Simulation summary

SnMn3Rb2F12 (R-3m) by PBE+U => magnetic moment 0.3 μ_B/atom
NbMo2 (P-3m1) by DFT (PBE) => electronic density of states near the Fermi level (within about 0.2 eV) 0.556 states/eV per atom, Fermi-surface average of vF 7.390 10⁵ m/s
Li4C2PN3 (Amm2), -1.2% strain applied along the [001] axis by DFT (PBEsol) => strain energy per atom 0.325 meV atom⁻¹, stress along the uniaxial loading direction (positive for tension) -0.574 GPa
SnSi4C5 (Imm2) by DFT-LDA => average electron effective mass 0.30 m_0
Pb2OFCl (Cmme) by MS2 => calculated smallest direct gap 2.745 eV
antiperovskite Ca3PbO (Pm-3m) by DFT (PBE) => mean atomic volume 24 A^3/atom [experiment: volume 22.77 Å³/atom (diffraction)]
Nb2Pd3Se8 (Pbam) by HSE06@PBE => calculated band gap 1.0 eV
WMoSe4 (P-6m2), +1.2% biaxial strain in the (0001) plane by GFN1-xTB (tight binding) => calculated band gap 0.9 eV [experiment: Mo0.5W0.5Se2 (monolayer, P63/mmc): optical gap 1.65 eV (monolayer, 12 K, photoluminescence)]
NiPt3Si4 (Pm), (001) plane strained biaxially by -1% by DFT (PBE) => d_max from Ni to its first coordination shell 2.887 Å, out-of-plane strain ε⊥ for the (001) orientation 1.036 %
Sn2Si3Ge5 (I-4m2) by DFT (PBE) (remark: doubtful: the gap is so narrow that the bands may be crossed or inverted) => calculated smallest direct gap 0.105 eV
HfTi2VO8 (Cm) by r2SCAN meta-GGA => largest on-site spin moment 0.994 Bohr magnetons
FeI2, sheet by DFT (PBE) => lattice parameter a 4.019 Å, mean nearest-neighbour (NN) spacing 2.826 Å, thickness between the outermost atoms 3.226 Å, distance from iron to the closest atom in its first coordination shell 2.826 Å, d_max from Fe to its first coordination shell 2.826 Å
LiY3Pd2Cd2 (R-3m) by DFT (PBE) => mean atomic volume 24 A^3/atom
PtZrS4 (P2/m) by DFT-LDA => directional harmonic mean hole mass ⟨1/mh*⟩⁻¹ 0.504 m_0
MoRu11 (Pmm2), +3% strain along [100], no Poisson relaxation by DFT (PBE) => electronic density of states near the Fermi level (within about 0.4 eV) 0.900 states/eV per atom, strain energy per atom 18.77 meV atom⁻¹, stress along the uniaxial loading direction (positive for tension) 14.11 GPa
PdNiLi4As4 (C2/m) by DFT (PBEsol) => mean atomic volume 17 A^3/atom
CrGe2S3 (Immm), -1.2% strain applied along the [001] axis by DFT-LDA => magnetic moment 0.7 μ_B/atom
D019 Ti3Ga (P63/mmc) by DFT (PBEsol) => mean atomic volume 16 A^3/atom [experiment: volume 16.54 Å³/atom (diffraction)]
cubic PbCsI3 by rSCAN => calculated smallest direct gap 1.557 eV
SnCuO2 (Imma) by DFT (PBEsol) => mean atomic volume 17 A^3/atom
InCu2ScO4 (C2/m), -0.75% strain applied along the [001] axis by r2SCAN meta-GGA => d_max from In to its first coordination shell 2.188 Å, ⟨ε⊥⟩ 0.180 %
ZnCNi3 (Pm-3m) by MACE-MPA-0 (machine-learned potential) => polycrystalline longitudinal elastic wave velocity vl 5.871 km/s, aggregate shear-wave velocity VS 2.956 km/s, Debye temperature from elastic constants 449.4 K
CuIn (P4/mmm), started as Cmmm by PET-OMAD-S (machine-learned potential) => relative total energy (P4/mmm phase taken as zero) 0.00 meV atom⁻¹
SnCaF6 (R-3) by DFT (PBE) => ⟨ε∞⟩ 1.934, static refractive index n(0) averaged over directions 1.391, birefringence (ne − no) 0.003
Ag2Mg (Fd-3m), with the lattice vectors of MgCu2 by rVV10 => lowest q = 0 optical phonon frequency ν_opt (minus sign if imaginary) -103.8 cm⁻¹
Ge11Sn (Cm) by MS2 (remark: doubtful) => electronic density of states near the Fermi level (within about 0.4 eV) 0.049 states/eV per atom
Ga5InP3As3 (P3m1) by WC => directional harmonic mean hole mass ⟨1/mh*⟩⁻¹ 0.077 m_0
CoPbSO (Cmcm) by DFT (PBE) => calculated band gap 0.0 eV
Sn2MgCdO6 (R3), biaxially strained by +2.4% in the (11-20) plane, cell otherwise fixed by DFT (PBE) => mean nearest-neighbour (NN) spacing 2.112 Å, distance from oxygen to the closest atom in its first coordination shell 2.081 Å, d_max from O to its first coordination shell 2.340 Å
CoPtOSe (R3m), +0.75% strain applied along the [1-100] axis by PW91 (remark: doubtful) => electronic density of states near the Fermi level (within about 0.2 eV) 0.490 states/eV per atom
MoSeTe, sheet, uniaxially strained in-plane by +1.5%, normal to a shortest lattice vector by revPBE => strain energy per atom 1.863 meV atom⁻¹, 2D uniaxial stress σ (positive in tension) 1.247 N/m
Ga2MnSiO6 (P-6m2), external pressure of 9 GPa by DFT (PBEsol) => electronic density of states near the Fermi level (within about 0.2 eV) 0.213 states/eV per atom, spin polarisation in the vicinity of the Fermi level -2.06 %, largest on-site spin moment 3.699 Bohr magnetons